First-principles data

Crystal, Symmetry, Functional, Result, expt.
Ti5VC6, C2/m, DFT-r2SCAN, magnetic moment per atom 0.00 μB/atom, -
Nb2Co3Si, P63/mmc, DFT-r2SCAN, "ρ_ph(300 K) along the best-conducting direction (r2SCAN, SOC-corrected where applicable) 109.40 μΩ cm", -
tetragonal Mg₂GeS₄(211) surface, "I-4, #82", DFT-r2SCAN, surface energy σ 0.67 J/m², -
rhombohedral Na₂Ge(OH)₆, "R-3, #148", DFT-r2SCAN, high-frequency dielectric constant ε_∞ 2.56, -
orthorhombic VRh, "Cmmm, #65", DFT-r2SCAN, average volume per atom 13.5 A^3/atom, VRh (P4/mmm): volume = 13.58 Å³/atom (diffraction)
orthorhombic Y₂Ti₃O₉, "Pnma, #62", DFT-HSE06, formation energy from the elements -3.39 eV/atom, -
chalcopyrite MgSnAs₂, -, "G0W0@r²SCAN, with spin-orbit coupling where it matters, at 300 K", n-type DOS effective mass m_d* at the G₀W₀ level 0.10 mₑ, -
211 MAX phase Ta₂AlC, -, "phonons alone in r²SCAN, at 300 K", electronic mean free path ℓ at room temperature calculated with r²SCAN 10.8 nm, -